Computed values

SrHF (F-43m)
functional: DFT-HSE06
calculated lowest direct bandgap: 6.02 eV

Sr(BF4)(HF2) (P2)
functional: DFT-HSE06
calculated lowest direct bandgap: 9.99 eV

BeNaH3 (P2_12_12_1)
functional: DFT-HSE06
calculated lowest direct bandgap: 6.48 eV
ρ_calc: 1.14 g/cc
ΔE vs. competing phases: -23 meV atom⁻¹

SnInNaTe4 (I-4)
functional: DFT-PBEsol
calculated lowest direct bandgap: 1.24 eV

Li11Si6As5Te22 (C2)
functional: DFT-HSE06
calculated lowest direct bandgap: 1.64 eV

SnAg2BaS4 (I222)
functional: DFT-HSE06
calculated lowest direct bandgap: 1.94 eV

CsAuI4O12 (P1)
functional: DFT-HSE06
calculated lowest direct bandgap: 3.56 eV
measured: CsAuI4O12 (C2): band gap = 2.6 eV

HgLiB3O6 (C2/m)
functional: DFT-HSE06
calculated lowest direct bandgap: 4.67 eV
ρ_calc: 3.51 g/cc

TaBiO4 (Cmc2_1)
functional: DFT-r2SCAN
calculated lowest direct bandgap: 3.59 eV
measured: TaBiO4 (P-1): band gap = 3.06 eV (powder, UV-vis diffuse reflectance)

W3Nb5Li5O24 (R3)
functional: DFT-HSE06
calculated lowest direct bandgap: 4.57 eV
calculated fundamental gap including spin–orbit effects: 4.42 eV

MoCeLi2N4 (I-42m)
functional: DFT-r2SCAN
calculated lowest direct bandgap: 1.10 eV

BaAl2O7B2 (R32)
functional: DFT-PBEsol
calculated lowest direct bandgap: 4.78 eV
measured: optical gap = 6.19 eV

Tl5InP2O8 (P1)
functional: r2SCAN+rVV10
calculated lowest direct bandgap: 2.14 eV

TlSe (I4/mcm)
functional: HSE06+D3
calculated lowest direct bandgap: 0.91 eV
ρ_calc: 8.74 g/cc
ΔE vs. competing phases: -40 meV atom⁻¹
measured: smallest direct gap = 1.05 eV (along c, polarised optical measurement), density = 8.2 g/cm³ (tetragonal)

CdAg2GeSe4 (I-4)
functional: DFT-HSE06
calculated lowest direct bandgap: 1.16 eV

BaBeSiO4 (Cm)
functional: DFT-r2SCAN
calculated lowest direct bandgap: 5.27 eV

Ag2GeBr6 (C2/m)
functional: DFT-HSE06
calculated lowest direct bandgap: 1.64 eV

BaPbC2O6 (Pmm2)
functional: DFT-r2SCAN
calculated lowest direct bandgap: 3.86 eV

ZnCuRbI6 (P2)
functional: DFT-HSE06
calculated lowest direct bandgap: 1.66 eV

V3K5F20 (P-1)
functional: DFT-HSE06
calculated lowest direct bandgap: 3.50 eV

edgarbaileyite (Hg6Si2O7)
functional: DFT-HSE06
calculated lowest direct bandgap: 2.76 eV

WPb2O5 (C2/c)
functional: DFT-HSE06
calculated lowest direct bandgap: 3.06 eV
measured: band gap = 3.4 eV (powder, UV/Vis reflectance edge)

YSeF (Pmmn)
functional: DFT-HSE06
calculated lowest direct bandgap: 3.53 eV

LiCsCl2 (P4/nmm)
functional: r2SCAN+rVV10
calculated lowest direct bandgap: 6.13 eV

RbB2F7 (P-421m)
functional: DFT-HSE06
calculated lowest direct bandgap: 10.93 eV

CuHS (Pnma)
functional: DFT-HSE06
calculated lowest direct bandgap: 1.96 eV

BaLi2GeSe4 (I-42m)
functional: DFT-HSE06
calculated lowest direct bandgap: 2.30 eV
ρ_calc: 4.34 g/cc
ΔE vs. competing phases: -22 meV atom⁻¹
measured: band gap = 2.4 eV (powder), density = 4.431 g/cm³ (tetragonal, calculated from X-ray cell)

BaGeTeO6 (P312)
functional: DFT-HSE06
calculated lowest direct bandgap: 5.19 eV

ZnBeC2N4 (C222)
functional: DFT-HSE06
calculated lowest direct bandgap: 5.08 eV

LaSnSbO6 (R3)
functional: DFT-HSE06
calculated lowest direct bandgap: 3.27 eV
ρ_calc: 6.46 g/cc
ΔE vs. competing phases: 187 meV atom⁻¹

Mg4H7F (Cm)
functional: DFT-HSE06
calculated lowest direct bandgap: 5.73 eV

Na2MgSnS4 (I-42m)
functional: DFT-HSE06
calculated lowest direct bandgap: 2.95 eV